Simulation summary

crystal, space group, theory, volume [Å^3/atom], experimental value
InCdAg3Au4, #8, PBEsol, 17.5, -
SnCu2Hf2SiP2, #115, SevenNet-0 (machine-learned potential), 16.2, -
ZnBaO2, #33, LDA, 16.3, ZnBaO2 (P3121): volume 17.00 Å³/atom (diffraction)
PdPt2Ir3, #2, SevenNet-l3i5 (machine-learned potential), 15.1, -
RbLiH2Br2Cl2, C2, r²SCAN, 25.3, -
Na4Ag2SbBi, Amm2, BEEF-vdW, 27.9, -
Ni3Ti7, #186, SevenNet-l3i5 (machine-learned potential), 15.5, -
TiHf2N, #71, PBEsol, 15.9, -
BiIn2Sb3Te9, Cm, rVV10, 34.0, -
TbLiSe2, #166, PBEsol, 22.4, -
Zn4Pd5Ta, #123, PBEsol, 14.1, -
Rh6WMoTi8, #139, r²SCAN, 15.0, -